Simulation summary

NiRhB in C2/m
functional: r2SCAN
volume: 9.9 A^3/atom

Ca2Ge7O16 in P-4b2, no. 117
functional: HSE06
volume: 12.1 A^3/atom
expt.: volume 11.92 Å³/atom (295 K, diffraction)